Computed values

Crystal	Space group	System	Functional	Remark	Volume [Å³/atom]	lab value
alpha-yttrium	-	-0.75% [11-20] uniaxial strain	PET-OMat-S (machine-learned potential)	-	33	unstrained Y (P63/mmc): volume = 33.79 Å³/atom (diffraction)
Zn2SSe	R-3m	-	DFT (PBEsol)	-	17	-
Tm3Co3Ga8	Immm	-	DFT (PBE)	-	17	-
CsKSnCl6	I-4m2	-	DFT (PBEsol)	-	29	-
Ta2WCN2	Pm	+3.6% [001] uniaxial strain	PET-OMat-S (machine-learned potential)	-	12	-
Sn2Ge5Si	P3m1	-	DFT (PBEsol)	-	25	-
MnAuAl4	I422	-	DFT (PBE)	-	16	-
Pt2CoNi	P2/m	-	DFT (PBEsol)	-	13	-
B2 CaCd	Pm-3m	-	LAK	-	29	-
MgCdZnO3	P2_1	(001) biaxial strain, ε = -1.5%	DFT (PBEsol)	doubtful: it relaxed to a cell whose proportions differ from the given one's by over 8%	13	-
CoPd	P-6m2	-	PW91	-	13	-
MgMoO4 (magnesium molybdate)	Cmcm	-	DFT (PBEsol)	-	13	MgMoO4 (C2/m): volume = 13.23 Å³/atom (293 K, diffraction)
MgZn2O3	P3m1	-	MACE-MPA-0 (machine-learned potential)	-	12	-
TiMoSi4	Amm2	(100) biaxial strain, ε = -2.4%	DFT (PBEsol)	-	14	-
cubic Laves phase ThMg2	-	-	PET-OMat-S (machine-learned potential)	-	26	volume = 26.23 Å³/atom (diffraction)
VSn4S9Se	P3m1	(0001) biaxial strain, ε = +2.4%	PBE+D3(BJ)	-	22	-
Au3Ge	Fm-3m	-	PET-OMat-S (machine-learned potential)	-	18	-
B20 cobalt monogermanide	-	-	revPBE	-	13	-
WC	R3m	-2.4% biaxial strain in the (0001) plane	rev-vdW-DF2	-	10	unstrained WC (P-6m2): volume = 10.32 Å³/atom (diffraction)
SnSi4Ge5	R3m	-	DFT (PBEsol)	-	23	-
2H-aluminum monophosphide	-	-	PET-MAD-S 1.6+D3(BJ) (machine-learned potential)	-	20	-
NiCu	P-6m2	(0001) biaxial strain, ε = -1%	DFT (PBEsol)	doubtful	11	-
cubic ZrO2	Fm-3m	-	DFT (PBE)	-	11	volume = 10.99 Å³/atom (diffraction)
Cd2InGaO5	P6_3/mmc	-	MACE-MPA-0 (machine-learned potential)	-	14	-